Computed values

1. Bi2VSbO8 (I-4): PET-OMat-S+D3(BJ) (machine-learned potential) G_H 25.29 GPa, polycrystalline Young's modulus (Hill) 71.23 GPa, highest Γ-point phonon frequency of the simulation cell 764.5 cm⁻¹, Poisson's ratio (Hill) 0.408, longitudinal sound speed in the polycrystalline material 4.682 km/s, transverse wave speed c_T in a polycrystalline solid 1.843 km/s
2. hcp rhenium: PET-OMAD-S (machine-learned potential) mean atomic volume 15 Å³/atom; vs expt.: volume = 14.71 Å³/atom (diffraction)
3. Al₂AsP (P3m1), under biaxial strain of +2.4% in the (0001) plane, other dimensions fixed: GFN1-xTB (tight binding) energy difference ΔE with respect to the unstrained lattice 12.11 meV/atom, mean in-plane stress σ_∥ (positive = tensile) 3.514 GPa
4. C₂NiY (Amm2): DFT (r2SCAN) DOS within ~0.2 eV of E_F 0.280 states/eV per atom, ⟨v_F⟩ 3.902 10⁵ m/s